Calculated properties

Al<sub>2</sub>N<sub>4</sub>SnZn (I-4, No. 82) was studied in HSE06, where its theoretical band gap equals 3.03 eV.

Within r²SCANh, Ag<sub>8</sub>Al<sub>16</sub>Cu<sub>8</sub>GeS<sub>31</sub> (Cm, No. 8) is found to have a theoretical band gap of 2.13 eV.

Within r²SCAN, Ba<sub>4</sub>Mn<sub>8</sub>O<sub>27</sub>Sr<sub>5</sub>Ti (R3m, No. 160) is found to have a theoretical band gap of 2.46 eV.

O<sub>4</sub>PbSr<sub>2</sub> (Pbam, No. 55) was studied in HSE06, where its theoretical band gap equals 2.63 eV. Measurements on it find a band gap of 1.75 eV (orthorhombic Pbam, powder, 300 K, UV-Vis diffuse reflectance).